Calculated properties

* BaLuCuSe3 (space group Cmcm): r2SCAN shear modulus 29 GPa, Young's modulus 74 GPa
* Cs2Cu6P5 (space group I4/mmm): r2SCAN shear modulus 26 GPa, Young's modulus 66 GPa
* BaTa$_2$O$_6$ (barium metatantalate) (space group P4/mmm): r2SCAN shear modulus 97 GPa, Young's modulus 254 GPa
* CaCs$_2$F$_4$ (space group I4/mmm): r2SCAN shear modulus 17 GPa, Young's modulus 43 GPa
* Sr$_2$LiSi$_3$ (space group Fddd): r2SCAN shear modulus 38 GPa, Young's modulus 90 GPa
* V$_2$CdCu$_5$O$_{12}$ (space group Pn$\bar{3}$): r2SCAN shear modulus 71 GPa, Young's modulus 191 GPa
* Al$_5$Bi$_3$O$_{12}$ (space group Ia$\bar{3}$d): r2SCAN shear modulus 88 GPa, Young's modulus 225 GPa
* Nb$_2$HfC$_2$ (space group Immm): r2SCAN shear modulus 138 GPa, Young's modulus 341 GPa
* PtMgPr (space group P$\bar{6}$2m): r2SCAN shear modulus 24 GPa, Young's modulus 67 GPa
* AlScTe (space group P4/nmm): r2SCAN shear modulus 30 GPa, Young's modulus 78 GPa
* Ti$_6$Hg$_3$N$_4$ (space group R$\bar{3}$m): PBEsol shear modulus 90 GPa, Young's modulus 228 GPa
* Tc$_2$MoV$_6$ (space group P$\bar{3}$m1): r2SCAN shear modulus 71 GPa, Young's modulus 195 GPa
* Y$_2$Zr$_2$O$_7$ (yttrium zirconate) (space group Fd$\bar{3}$m): r2SCAN shear modulus 97 GPa, Young's modulus 245 GPa
* NdInO$_3$ (neodymium indium oxide) (space group R3c): r2SCAN shear modulus 55 GPa, Young's modulus 145 GPa
* AlO(OH) (aluminium oxide hydroxide) (space group C2/m): r2SCAN shear modulus 73 GPa, Young's modulus 183 GPa; vs observed: AlO(OH) (Pmn21): shear modulus 145.2 GPa (single crystal, Brillouin scattering)
* ScZr2Ni2 (space group C2/m): r2SCAN shear modulus 34 GPa, Young's modulus 94 GPa
* Bi$_4$Se$_3$S$_3$ (space group Pmc2$_1$): r²SCAN+D4 shear modulus 15 GPa, Young's modulus 39 GPa
* Al$_4$GeO$_8$ (space group C2/m): r2SCAN shear modulus 109 GPa, Young's modulus 276 GPa
* full-Heusler AlMnCo$_2$: r2SCAN shear modulus 118 GPa, Young's modulus 295 GPa
* RbCa2Th2Ti4VO16 (space group P21/c): r2SCAN shear modulus 54 GPa, Young's modulus 139 GPa
* Cu$_{15}$O$_{16}$ (space group P$\bar{1}$): r²SCAN+U+rVV10 shear modulus 27 GPa, Young's modulus 75 GPa
* CdAc$_3$NaO$_6$ (space group R3m): r2SCAN shear modulus 31 GPa, Young's modulus 84 GPa
* Sn$_3$O$_4$F$_4$ (space group P2/c): r²SCAN+rVV10 shear modulus 16 GPa, Young's modulus 43 GPa
* YGe (space group I4$_1$/amd): r2SCAN shear modulus 32 GPa, Young's modulus 86 GPa
* CrNb$_{31}$Ge$_{15}$B (space group Cm): PBEsol shear modulus 100 GPa, Young's modulus 256 GPa
* AlMn$_4$Cu$_7$PbGe$_3$Se$_{16}$ (space group P1): r2SCAN shear modulus 18 GPa, Young's modulus 49 GPa
* Sc2In2N (space group R-3m): r2SCAN shear modulus 40 GPa, Young's modulus 105 GPa
* Pd$_4$Te (space group P$\bar{4}$2$_1$c): r2SCAN shear modulus 27 GPa, Young's modulus 77 GPa
* InCa$_3$P$_3$ (space group Pnma): r2SCAN shear modulus 33 GPa, Young's modulus 82 GPa
* Ga$_{15}$V$_{48}$BC$_{16}$ (space group Pmm2): r2SCAN shear modulus 98 GPa, Young's modulus 252 GPa
* Na$_3$AgGeNb$_2$TeO$_{12}$ (space group C2): r2SCAN shear modulus 55 GPa, Young's modulus 141 GPa
* Ga$_2$PtNi$_2$La$_5$Si$_3$BrF (space group P3m1): r²SCAN+rVV10 shear modulus 35 GPa, Young's modulus 90 GPa